1. manganese(II) oxide (#14): r2SCAN+U mean atomic volume 13.9 Å3/atom [experiment: MnO (Fm-3m): volume = 11.02 Å³/atom (diffraction)]
2. cubic CsSnCl3 (Pm-3m): HSEsol mean atomic volume 33.6 Å3/atom [experiment: volume = 33.35 Å³/atom (diffraction)]
3. PtMn3C (#123): r2SCAN mean atomic volume 12.7 Å3/atom
4. VCoAl5 (P4/mmm): r2SCAN mean atomic volume 14.8 Å3/atom
5. Zn2BaKAs2 (#194): r2SCAN mean atomic volume 26.4 Å3/atom
6. Sn4PdCs4 (#86): PBE mean atomic volume 46.2 Å3/atom
7. RuFeP4 (#10): r2SCAN mean atomic volume 13.6 Å3/atom
8. Ca2MnGe2 (I41/amd): r2SCAN mean atomic volume 22.7 Å3/atom
9. vanadium(III) bromide (#2): HSE06 mean atomic volume 32.5 Å3/atom
10. V3O2N2H (#187): PBE mean atomic volume 8.2 Å3/atom
11. CrFeZnO4 (#74): r2SCAN mean atomic volume 10.5 Å3/atom
12. PtMgLiSb (#216): r2SCAN mean atomic volume 17.3 Å3/atom
13. Cs2BeCrCl6 (P-1): r2SCAN+rVV10 mean atomic volume 27.5 Å3/atom
14. CrCoNaF6 (#146): r2SCAN+U mean atomic volume 12.6 Å3/atom
15. Pd2SmP2 (#139): r2SCAN mean atomic volume 16.8 Å3/atom
16. ThSrF6 (#88): r2SCAN+rVV10 mean atomic volume 15.8 Å3/atom
17. RuPb2I6 (#14): r2SCAN+rVV10 mean atomic volume 34.1 Å3/atom
18. Sr2CrCl6 (C2): r2SCAN+U mean atomic volume 32.0 Å3/atom
19. WVInO7 (#146): r2SCAN mean atomic volume 19.1 Å3/atom
20. CrGdS3 (#63): PBE mean atomic volume 18.8 Å3/atom
21. Rb4Ge9 (I4mm): r2SCAN mean atomic volume 33.7 Å3/atom
22. LiRb2AsO4 (#36): PBE mean atomic volume 17.7 Å3/atom [experiment: volume = 16.88 Å³/atom (diffraction)]
23. SnNiGd (#62): PBE mean atomic volume 21.0 Å3/atom [experiment: volume = 20.76 Å³/atom (diffraction)]
24. NH4Cu2F5 (#9): r2SCAN mean atomic volume 9.8 Å3/atom
25. AlHSe (#12): r2SCAN+rVV10 mean atomic volume 17.2 Å3/atom
26. Zr2SiP6 (#189), no spin: r2SCAN mean atomic volume 17.1 Å3/atom
27. Ga5Zn4Ni4Li3 (#215): r2SCAN mean atomic volume 12.6 Å3/atom
28. (Cl2O)(Cl2)2·H2O (P21): r2SCAN+D4 mean atomic volume 20.5 Å3/atom
29. Ti2VRh3As3 (I-4m2): PBE mean atomic volume 16.9 Å3/atom
30. Na2GdBiTe4 (Cccm): r2SCAN+rVV10 mean atomic volume 31.6 Å3/atom
31. cubic zirconia (#225): PBE mean atomic volume 11.2 Å3/atom [experiment: volume = 10.99 Å³/atom (diffraction)]
32. Ag2BaS2 (I4/mmm): r2SCAN+rVV10 mean atomic volume 22.3 Å3/atom [experiment: Ag2BaS2 (P-3m1): volume = 23.97 Å³/atom (diffraction)]